[r2SCAN] CuTi3 [No. 221]: mean atomic volume = 15.6 Å³ per atom [experimental value: CuTi3 (P4/mmm): volume = 15.53 Å³/atom (diffraction)]
[r2SCAN] SnBaNa2Te4 [No. 121]: mean atomic volume = 34.3 Å³ per atom
[PBE] calcium hydride bromide [No. 129]: mean atomic volume = 22.2 Å³ per atom [experimental value: volume = 19.62 Å³/atom (diffraction)]
[HSE06] zirconium titanate [No. 13]: mean atomic volume = 10.5 Å³ per atom
[r²SCAN+rVV10] Ni2O(OH)3 [Cm]: mean atomic volume = 7.6 Å³ per atom
[r²SCAN+rVV10] Ca4CrSe5 [C2/m]: mean atomic volume = 24.3 Å³ per atom
[r2SCAN] BaThAt6 [R3]: mean atomic volume = 56.6 Å³ per atom
[r2SCAN] Mg4BaGe2 [No. 136]: mean atomic volume = 24.2 Å³ per atom
[r2SCAN] CrRe3B2 [Cmmm]: mean atomic volume = 11.1 Å³ per atom
[PBE] stannite-type copper manganese tin selenide: mean atomic volume = 24.2 Å³ per atom
[r²SCAN+U] yttrium chromate(VI) [No. 21]: mean atomic volume = 16.6 Å³ per atom
[r²SCAN+rVV10] strontium tellurite [No. 161]: mean atomic volume = 16.0 Å³ per atom [experimental value: SrTeO3 (C2): volume = 17.89 Å³/atom (295 K, diffraction)]
[r2SCAN] MgZn2-type Be2Cr, spin-restricted: mean atomic volume = 8.7 Å³ per atom
[r2SCAN] Pa2CuO6 [No. 14]: mean atomic volume = 12.5 Å³ per atom
[r²SCAN+rVV10] Cs3SbF6 [No. 79]: mean atomic volume = 22.9 Å³ per atom
[optB86b-vdW] PdSeS [P212121]: mean atomic volume = 20.4 Å³ per atom